At the PBE level, tetragonal Ca2EuMg2 (space group P4_2/mnm) shows a G-modulus of 12 GPa and an E of 31 GPa.
At the r2SCAN level, triclinic Na2BF3(BF4)2 (space group P1) shows a G-modulus of 6.3 GPa and an E of 17 GPa.
According to r2SCAN, hexagonal Os2B3 (space group P6_3/mmc) has a G-modulus of 218 GPa and an E of 544 GPa.
According to r2SCAN, orthorhombic LuCoNi2B2 (space group Cmmm) has a G-modulus of 134.6 GPa and an E of 335 GPa.
At the r2SCAN level, orthorhombic VCr2Si6 (space group C222) shows a G-modulus of 171 GPa and an E of 401 GPa.
At the r2SCAN level, GdOs2B2 (space group Fddd) shows a G-modulus of 63.4 GPa and an E of 173 GPa.
According to r2SCAN, orthorhombic yttrium metaborate (YB3O6) (space group Ibam) has a G-modulus of 65 GPa and an E of 171 GPa.
According to r2SCAN, orthorhombic iridium monoboride (IrB) (space group Cmcm) (no spin) has a G-modulus of 82 GPa and an E of 219 GPa.
At the r2SCAN+rVV10 level, cubic NaSrBi6 (space group Fm-3m) shows a G-modulus of 11 GPa and an E of 30 GPa.
At the r2SCAN+rVV10 level, monoclinic Na5Cu3Au2O10 (space group C2/m) shows a G-modulus of 33 GPa and an E of 87 GPa.
According to r2SCAN, rock-salt lanthanum antimonide has a G-modulus of 33 GPa and an E of 83 GPa.
At the r2SCAN+rVV10 level, orthorhombic TlAuS (space group Pmma) shows a G-modulus of 5.5 GPa and an E of 15.5 GPa.
According to r2SCAN, NiOs2Ir2 (space group I4/mmm) has a G-modulus of 205 GPa and an E of 512 GPa.
According to r2SCAN+U, rhombohedral LaCeTeF4 (space group R3m) has a G-modulus of 42 GPa and an E of 110 GPa.
At the r2SCAN level, orthorhombic ScNiIr (space group Imma) shows a G-modulus of 79.4 GPa and an E of 210 GPa.
According to r2SCAN+rVV10, triclinic Hg3TcO6 (space group P-1) has a G-modulus of 7.6 GPa and an E of 20.9 GPa.
According to r2SCAN, monoclinic NaGeNbO5 (space group C2/c) has a G-modulus of 50 GPa and an E of 126 GPa.
According to r2SCAN, tetragonal palladium silicide (Pd2Si) (space group I4/mmm) (no spin) has a G-modulus of 45 GPa and an E of 124 GPa.
At the PBE level, cubic magnesium silicide shows a G-modulus of 46 GPa and an E of 107 GPa. When it is measured, the shear modulus is 47.6 GPa (single crystal, isotropic average of measured single-crystal elastic constants) and the Young's modulus is 120 GPa (antifluorite).
At the r2SCAN level, Sc2CoAl4Si2 (space group I4/mmm) shows a G-modulus of 74 GPa and an E of 181 GPa.
According to r2SCAN, hexagonal LaPdZn (space group P-62m) has a G-modulus of 25 GPa and an E of 68 GPa.
At the r2SCAN+U level, monoclinic titanium monoxide (space group C2/m) shows a G-modulus of 110 GPa and an E of 275 GPa.
At the r2SCAN+rVV10 level, monoclinic RbLiHfTe3 (space group P2_1/m) shows a G-modulus of 14 GPa and an E of 36 GPa.
At the r2SCAN+rVV10 level, rhombohedral B12Bi (space group R-3m) (no spin) shows a G-modulus of 62 GPa and an E of 143 GPa.
At the r2SCAN level, rhombohedral BC2N (space group R3m) shows a G-modulus of 462 GPa and an E of 1006 GPa. Experimentally, BC2N (cubic (c-BC2N)) has a shear modulus of 238 GPa (polycrystal, nanostructure, nanocrystalline, Brillouin scattering).
According to r2SCAN+U, triclinic Al3VO6 (space group P-1) has a G-modulus of 133 GPa and an E of 338 GPa.
According to r2SCAN, trigonal BaInPbH (space group P3m1) has a G-modulus of 25 GPa and an E of 59 GPa.
According to r2SCAN+rVV10, trigonal CuScSe2 (space group P3m1) has a G-modulus of 32 GPa and an E of 84 GPa.
At the r2SCAN+rVV10 level, orthorhombic Cs2WO3Te (space group Cmc2_1) shows a G-modulus of 7 GPa and an E of 18 GPa.
At the r2SCAN+rVV10 level, LuOI (space group Pmmn) shows a G-modulus of 20 GPa and an E of 49 GPa.
At the r2SCAN+rVV10 level, thortveitite-type cadmium pyrovanadate shows a G-modulus of 30 GPa and an E of 81 GPa.
According to PBE, VCoSi (space group Pnma) has a G-modulus of 114 GPa and an E of 290 GPa.